Simulation summary

We ran r2SCAN+U+rVV10 on Bi$_2$CuFeO$_6$ (space group R3) and found that its maximum local magnetic moment is 3.77 Bohr magnetons, its μ_0M_s is 0.29 T and its energy of the lowest non-ferromagnetic order relative to the ferromagnetic state is -216 meV per magnetic atom. We ran r2SCAN+U+rVV10 on Cr$_6$O$_{11}$ (space group P-1) and found that its maximum local magnetic moment is 2.16 Bohr magnetons, its μ_0M_s is 1.00 T, its unsigned degree of spin polarisation at E$_F$ is 100 % and its energy of the lowest non-ferromagnetic order relative to the ferromagnetic state is 20 meV per magnetic atom. We ran DFT (r2SCAN) on Co$_4$Fe$_3$Ga (space group P4/mmm) and found that its maximum local magnetic moment is 3.07 Bohr magnetons, its μ_0M_s is 1.90 T, its unsigned degree of spin polarisation at E$_F$ is 80 % and its energy of the lowest non-ferromagnetic order relative to the ferromagnetic state is 240.8 meV per magnetic atom. We ran hybrid DFT (HSE06) on HfV3O9 (space group Cc) (remark: the magnetic order is undecided) and found that its maximum local magnetic moment is 0.66 Bohr magnetons, its μ_0M_s is 0.05 T and its energy of the lowest non-ferromagnetic order relative to the ferromagnetic state is 0.0 meV per magnetic atom. We ran hybrid DFT (HSE06) on CrFe$_3$Mn$_2$O$_{24}$P$_6$ (space group P1) and found that its maximum local magnetic moment is 3.99 Bohr magnetons, its μ_0M_s is 0.05 T and its energy of the lowest non-ferromagnetic order relative to the ferromagnetic state is -9 meV per magnetic atom. When CoRh$_2$ (space group Cm) is calculated with DFT (r2SCAN), the maximum local magnetic moment is 2.25 Bohr magnetons, the μ_0M_s is 0.98 T, the unsigned degree of spin polarisation at E$_F$ is 8 % and the energy of the lowest non-ferromagnetic order relative to the ferromagnetic state is 35 meV per magnetic atom. When Co$_2$GeIn (space group Fm-3m) is calculated with DFT (r2SCAN), the maximum local magnetic moment is 0.96 Bohr magnetons, the μ_0M_s is 0.36 T, the unsigned degree of spin polarisation at E$_F$ is 9 % and the energy of the lowest non-ferromagnetic order relative to the ferromagnetic state is 49 meV per magnetic atom. We ran r2SCAN+U on BFe$_2$GaO$_5$ (space group Pbam) (remark: the magnetic order is undecided) and found that its maximum local magnetic moment is 3.41 Bohr magnetons, its μ_0M_s is 0.53 T and its energy of the lowest non-ferromagnetic order relative to the ferromagnetic state is -13 meV per magnetic atom. Experiment gives NdNiO3 (Pnma) an ordered moment of 0.8 μB (perovskite, for Nd, 0.2 K, small-moment Nd site). When NdNiO$_3$ (space group Pnma) is calculated with DFT (r2SCAN) (remark: 4f moments left out), the maximum local magnetic moment is 0.97 Bohr magnetons, the μ_0M_s is 0.21 T, the unsigned degree of spin polarisation at E$_F$ is 100 % and the energy of the lowest non-ferromagnetic order relative to the ferromagnetic state is 16 meV per magnetic atom. When Co$_2$Mn$_3$ (space group R-3m) is calculated with DFT (r2SCAN), the maximum local magnetic moment is 3.41 Bohr magnetons, the μ_0M_s is 0.00 T, the unsigned degree of spin polarisation at E$_F$ is 0.00 % and the energy of the lowest non-ferromagnetic order relative to the ferromagnetic state is -64 meV per magnetic atom. We ran DFT (r2SCAN) on Cs$_3$FeO$_3$ (space group P2$_1$/c) and found that its maximum local magnetic moment is 3.53 Bohr magnetons, its μ_0M_s is 0.00 T and its energy of the lowest non-ferromagnetic order relative to the ferromagnetic state is -77 meV per magnetic atom. When cobalt dioxide (space group I4/m) is calculated with DFT (r2SCAN), the maximum local magnetic moment is 0.66 Bohr magnetons, the μ_0M_s is 0.00 T and the energy of the lowest non-ferromagnetic order relative to the ferromagnetic state is -3 meV per magnetic atom. We ran hybrid DFT (HSE06) on wolframite-type manganese molybdate (space group P2/c) and found that its maximum local magnetic moment is 4.15 Bohr magnetons, its μ_0M_s is 0.00 T and its energy of the lowest non-ferromagnetic order relative to the ferromagnetic state is -13 meV per magnetic atom. We ran r2SCAN+U on BGaMn$_2$O$_5$ (space group Pbam) and found that its maximum local magnetic moment is 4.20 Bohr magnetons, its μ_0M_s is 0.00 T and its energy of the lowest non-ferromagnetic order relative to the ferromagnetic state is -37.1 meV per magnetic atom. As measured, Co2FeSn (Fm-3m) has a saturation moment per atom of 1.295 μB (film, 5 K, magnetometry). When Heusler Co$_2$FeSn (space group Fm-3m) is calculated with DFT (r2SCAN), the maximum local magnetic moment is 3.19 Bohr magnetons, the μ_0M_s is 1.32 T, the unsigned degree of spin polarisation at E$_F$ is 100 % and the energy of the lowest non-ferromagnetic order relative to the ferromagnetic state is 153 meV per magnetic atom. We ran r2SCAN+U on ZnMn11O16 (space group C222) (remark: the magnetic order is undecided) and found that its maximum local magnetic moment is 4.04 Bohr magnetons, its μ_0M_s is 0.19 T and its energy of the lowest non-ferromagnetic order relative to the ferromagnetic state is -44 meV per magnetic atom. We ran DFT (r2SCAN) on Co$_{13}$Cu$_3$ (space group Amm2) and found that its maximum local magnetic moment is 1.95 Bohr magnetons, its μ_0M_s is 1.56 T, its unsigned degree of spin polarisation at E$_F$ is 65 % and its energy of the lowest non-ferromagnetic order relative to the ferromagnetic state is 76.7 meV per magnetic atom. We ran DFT (r2SCAN) on Co$_5$Ga$_2$Mn (space group P4/mmm) and found that its maximum local magnetic moment is 3.26 Bohr magnetons, its μ_0M_s is 1.29 T, its unsigned degree of spin polarisation at E$_F$ is 6 % and its energy of the lowest non-ferromagnetic order relative to the ferromagnetic state is 102 meV per magnetic atom. We ran r2SCAN+U on Ca$_3$Mo$_2$O$_7$ (space group Cc) and found that its maximum local magnetic moment is 1.05 Bohr magnetons, its μ_0M_s is 0.00 T and its energy of the lowest non-ferromagnetic order relative to the ferromagnetic state is -39.1 meV per magnetic atom. When B$_2$FeIr$_5$Mg$_2$ (space group P4/mbm) is calculated with DFT (r2SCAN), the maximum local magnetic moment is 3.26 Bohr magnetons, the μ_0M_s is 0.00 T, the unsigned degree of spin polarisation at E$_F$ is 0.00 % and the energy of the lowest non-ferromagnetic order relative to the ferromagnetic state is -28 meV per magnetic atom. Measurements on B2FeRh3Ru2Sc2 (phase not stated) find a saturation moment per atom of 0.3 μB (4 K, at 2 T). We ran DFT (r2SCAN) on B$_2$FeRh$_3$Ru$_2$Sc$_2$ (space group Pbam) and found that its maximum local magnetic moment is 3.32 Bohr magnetons, its μ_0M_s is 0.00 T, its unsigned degree of spin polarisation at E$_F$ is 0.00 % and its energy of the lowest non-ferromagnetic order relative to the ferromagnetic state is -9.1 meV per magnetic atom. We ran DFT (r2SCAN) on orthorhombic DyRe2Fe10 (space group Immm, No. 71) (remark: 4f moments left out) and found that its maximum local magnetic moment is 2.93 Bohr magnetons, its μ_0M_s is 1.60 T, its unsigned degree of spin polarisation at E$_F$ is 1 % and its energy of the lowest non-ferromagnetic order relative to the ferromagnetic state is 91 meV per magnetic atom. When LaMnO$_6$SbSr (space group P2$_1$) is calculated with DFT (r2SCAN), the maximum local magnetic moment is 4.11 Bohr magnetons, the μ_0M_s is 0.00 T and the energy of the lowest non-ferromagnetic order relative to the ferromagnetic state is -24 meV per magnetic atom. We ran DFT (r2SCAN) on Ba$_2$MnO$_4$ (space group Pnma) and found that its maximum local magnetic moment is 2.17 Bohr magnetons, its μ_0M_s is 0.00 T and its energy of the lowest non-ferromagnetic order relative to the ferromagnetic state is -8 meV per magnetic atom. When FeH (ε' (double hcp), P63/mmc) is measured, the saturation moment per atom is 1.1 μB (0 K, approximate, x about 1). We ran DFT (r2SCAN) on dhcp FeH (space group P63/mmc) and found that its maximum local magnetic moment is 2.54 Bohr magnetons, its μ_0M_s is 2.20 T, its unsigned degree of spin polarisation at E$_F$ is 66 % and its energy of the lowest non-ferromagnetic order relative to the ferromagnetic state is 38 meV per magnetic atom. In the lab, B2FeRh5Ti2 (P4/mbm) shows a saturation moment per atom of 0.23 μB (5 K, at 7 T). When B$_2$FeRh$_5$Ti$_2$ (space group P4/mbm) is calculated with DFT (r2SCAN) (remark: the magnetic order is undecided), the maximum local magnetic moment is 3.35 Bohr magnetons, the μ_0M_s is 0.35 T, the unsigned degree of spin polarisation at E$_F$ is 50 % and the energy of the lowest non-ferromagnetic order relative to the ferromagnetic state is 7 meV per magnetic atom. When AlCr$_4$ (space group I4/m) is calculated with DFT (r2SCAN), the maximum local magnetic moment is 2.47 Bohr magnetons, the μ_0M_s is 0.00 T and the energy of the lowest non-ferromagnetic order relative to the ferromagnetic state is -303 meV per magnetic atom. We ran DFT (r2SCAN) on GeMn$_6$Si (space group P4/mmm) and found that its maximum local magnetic moment is 3.55 Bohr magnetons, its μ_0M_s is 0.26 T, its unsigned degree of spin polarisation at E$_F$ is 70 % and its energy of the lowest non-ferromagnetic order relative to the ferromagnetic state is -193 meV per magnetic atom. We ran r2SCAN+U on CuMg$_9$O$_{10}$ (space group C2/m) and found that its maximum local magnetic moment is 0.72 Bohr magnetons, its μ_0M_s is 0.00 T and its energy of the lowest non-ferromagnetic order relative to the ferromagnetic state is -1 meV per magnetic atom. When Co$_4$GaY$_4$ (space group C2/m) is calculated with DFT (r2SCAN) (remark: the magnetic order is undecided), the maximum local magnetic moment is 1.39 Bohr magnetons, the μ_0M_s is 0.22 T, the unsigned degree of spin polarisation at E$_F$ is 3 % and the energy of the lowest non-ferromagnetic order relative to the ferromagnetic state is 0.0 meV per magnetic atom. When Ga$_2$Mn$_6$Sn$_4$Tm (space group P6/mmm) is calculated with DFT (r2SCAN) (remark: 4f moments left out), the maximum local magnetic moment is 3.55 Bohr magnetons, the μ_0M_s is 0.00 T, the unsigned degree of spin polarisation at E$_F$ is 0.00 % and the energy of the lowest non-ferromagnetic order relative to the ferromagnetic state is -4 meV per magnetic atom. When BFe$_6$Ge$_2$ (space group P-62m) is calculated with DFT (r2SCAN), the maximum local magnetic moment is 2.51 Bohr magnetons, the μ_0M_s is 1.56 T, the unsigned degree of spin polarisation at E$_F$ is 72.1 % and the energy of the lowest non-ferromagnetic order relative to the ferromagnetic state is 38 meV per magnetic atom.